DFT results

We ran r²SCAN+rVV10 on rhombohedral CaOsN2 in R-3m and found that its formation energy is -0.4 eV/atom. When hexagonal MgMnVTe3 in P-6c2 is calculated with r2SCAN meta-GGA, the formation energy is -0.7 eV/atom. As measured, TiTe2 (P-3m1) has a formation enthalpy of -50.9 kcal/mol, or -0.736 eV/atom. We ran r²SCAN+D4 on rhombohedral TiTe2 in R-3m and found that its formation energy is -0.8 eV/atom. When hexagonal HoHBr2 in P63/mmc is calculated with rev-vdW-DF2, the formation energy is -1.6 eV/atom. We ran r2SCAN meta-GGA on Sr2La2CoN4 in I4/mmm and found that its formation energy is -1.1 eV/atom. We ran r2SCAN meta-GGA on cubic Cs2LiFe(CN)6 in Fm-3m and found that its formation energy is -0.2 eV/atom. We ran DFT (PBE) on monoclinic LiB2O3F in P21 and found that its formation energy is -2.5 eV/atom. We ran DFT (PBE) on rhombohedral Li5TmMg2Ir2 in R-3m and found that its formation energy is -0.3 eV/atom. We ran r2SCAN meta-GGA on tetragonal Co2Ni2P in P4/nmm and found that its formation energy is -0.2 eV/atom. When monoclinic DyB3O6 in C2/c is calculated with r²SCAN+rVV10, the formation energy is -3.0 eV/atom. Experimentally, CrCl2 (orthorhombic, Pnnm) has a formation enthalpy of -94.5 kcal/mol (298 K). When tetragonal CrCl2 in I4/mcm is calculated with r²SCAN+U+rVV10, the formation energy is -1.1 eV/atom. When cubic NbRu2Be in Fm-3m is calculated with r2SCAN meta-GGA, the formation energy is -0.3 eV/atom. We ran r2SCAN meta-GGA on hexagonal Ra3BaO4 in P63/mmc and found that its formation energy is -2.6 eV/atom. We ran r2SCAN meta-GGA on orthorhombic Mo3B in Cmcm and found that its formation energy is -0.2 eV/atom. When monoclinic RbFe(S2O3)2 in C2/m is calculated with r²SCAN+U, the formation energy is -1.3 eV/atom. We ran HSEsol on K2PtCl6-type Tl2ZrCl6 and found that its formation energy is -1.6 eV/atom. When Ti3Co5Al3 in P3m1 is calculated with DFT (PBE), the formation energy is -0.6 eV/atom. We ran r²SCAN+rVV10 on triclinic Tl3Au4Te3 in P-1 and found that its formation energy is -0.2 eV/atom. We ran r²SCAN+rVV10 on vacancy-ordered double perovskite Rb2HfBr6 and found that its formation energy is -1.9 eV/atom. We ran r²SCAN+rVV10 on monoclinic Ag2S4O13 in C2 and found that its formation energy is -1.1 eV/atom. When orthorhombic SnIF in Pnma is calculated with r²SCAN+rVV10, the formation energy is -1.5 eV/atom. We ran r2SCAN meta-GGA on ScMnP in Pnma and found that its formation energy is -1.1 eV/atom. When tetragonal Sr2CuTaO6 in I4/m is calculated with r2SCAN meta-GGA, the formation energy is -2.6 eV/atom. In the lab, LiNiO2 (R-3m) shows a formation enthalpy of -593.2 kJ/mol (powder, 298 K, high-temperature oxide melt drop solution calorimetry). When monoclinic LiNiO2 in P21/c is calculated with HSE06 hybrid DFT, the formation energy is -1.5 eV/atom.